According to DFT-PBEsol, the (100) surface of HgGeSe2 (Pmn21) (5.9 Å film) has a WF of 5.4 eV.
According to DFT (LDA), YNi$_2$B$_2$C(100) (I4/mmm, #139) (film thickness 7.1 Å) has a WF of 4.3 eV.
At the DFT-r2SCAN level, the (001) surface of Re2SiGe (P21) (9.7 Å film) shows a WF of 4.7 eV.
According to DFT-r2SCAN, SrZrO$_2$(11$\bar{2}$0) (R3m, #160) (film thickness 3.6 Å) has a WF of 2.6 eV.
According to DFT-PBE, a sheet of NbSSe (P3m1) (2 layers) (remark: doubtful) has a WF of 4.9 eV.
According to DFT-PBE, MnP-type NiGe(100) (film thickness 5.3 Å) has a WF of 4.4 eV.
According to DFT-PBE, orthorhombic PdGe(010) (film thickness 7.1 Å) has a WF of 4.4 eV.
At the DFT-r2SCAN level, W$_2$MoGe$_2$Si$_4$(010) (Imm2, #44) (film thickness 9.8 Å) shows a WF of 4.9 eV.
At the DFT-PBE level, the (100) surface of KNiFeAs2 (I-4m2) (7.6 Å film) (remark: doubtful) shows a WF of 3.8 eV.
At the DFT-PBEsol level, an isolated sheet of Mn$_2$SbPSe$_6$ (R3, #146) (layer count 1) (remark: doubtful) shows a WF of 4.7 eV.
According to DFT-PBEsol, LuNi$_2$B$_2$C(100) (I4/mmm, #139) (film thickness 6.9 Å) has a WF of 4.4 eV.
At the optB88-vdW level, the (11-20) surface of NiFe (P-6m2) (6.2 Å film) shows a WF of 4.0 eV.
At the DFT-PBEsol level, TaNb$_2$C$_3$(001) (Immm, #71) (film thickness 4.8 Å) shows a WF of 3.9 eV.
According to SCAN, AuSbTe$_2$(11$\bar{2}$0) (R3m, #160) (film thickness 8.3 Å) has a WF of 5.2 eV.
At the DFT-PBE level, CoRhAl$_2$(110) (P4/mmm, #123) (film thickness 10.4 Å) shows a WF of 4.9 eV.
At the vdW-DF-cx level, ordered W$_{0.5}$Mo$_{0.5}$Ge$_{0.5}$Si$_{1.5}$(010) (Amm2, #38) (film thickness 4.6 Å) shows a WF of 4.5 eV.
According to MS2, Ga(010) (Cmce, #64) (film thickness 11.6 Å) has a WF of 4.4 eV. In experiments on Ga (Cmce), the work function is 4.26 eV.
At the DFT (LDA) level, the (110) surface of Mn2PtNi (Pmmm) (6.2 Å film) (remark: doubtful) shows a WF of 5.6 eV.
According to optB88-vdW, a (001) film of TiCu2 (about 9 Å thick (on the ordered crystal's own axes), with Co for the outermost Cu) has a WF of 4.1 eV.
At the DFT-PBEsol level, the (100) surface of WMoSi4 (C2/m) (11.7 Å film) shows a WF of 4.5 eV.
According to DFT (LDA), 1T-NiTe$_2$(10$\bar{1}$1) (film thickness 11.1 Å) has a WF of 5.1 eV. Experimentally, NiTe2 (P-3m1) has a work function of 4.5 eV (single crystal, (0001) face, 300 K, low-energy cutoff in two-photon photoemission).
According to AM05, TiNbRu$_2$(110) (P4/mmm, #123) (film thickness 6.5 Å) has a WF of 4.2 eV.
According to DFT-PBE, ordered Ta$_{0.5}$Nb$_{0.5}$As$_{0.5}$P$_{0.5}$(100) (Imm2, #44) (film thickness 10.1 Å) has a WF of 4.6 eV.
At the r2SCAN+D3(BJ)-ATM level, Sc$_3$RuC$_4$(100) (Immm, #71) (film thickness 4.9 Å) shows a WF of 3.6 eV.
At the DFT-PBEsol level, TiMoN$_2$(11$\bar{2}$0) (P$\bar{6}$m2, #187) (film thickness 5.7 Å) shows a WF of 4.0 eV.
According to DFT (LDA), a (010) slab of rammelsbergite (NiAs$_2$) (Pnnm, #58) (film thickness 14.4 Å) has a WF of 5.1 eV.
According to DFT-r2SCAN, the (111) surface of NaTh3 (Pm-3m) (8.6 Å film) has a WF of 3.5 eV.
According to DFT-PBEsol, TaW$_2$(100) (Fmmm, #69) (film thickness 4.8 Å) (remark: doubtful: the cells may differ in a second way, such as a distortion that only some of them made, so their differences needn't come from the stated change) has a WF of 4.1 eV.
According to DFT-PBE, Hf$_2$Zr$_4$C$_3$N$_3$(100) (C2/m, #12) (film thickness 4.9 Å) has a WF of 3.3 eV.
At the BLYP level, a (0001) thin film of Ru (with a thickness of about 11 Å) shows a WF of 4.7 eV.
At the DFT (LDA) level, CrB-type ZrSi(010) (film thickness 9.9 Å) shows a WF of 3.5 eV.
At the DFT-r2SCAN level, VMoN$_2$(11$\bar{2}$0) (P$\bar{6}$m2, #187) (film thickness 6.9 Å) shows a WF of 3.8 eV.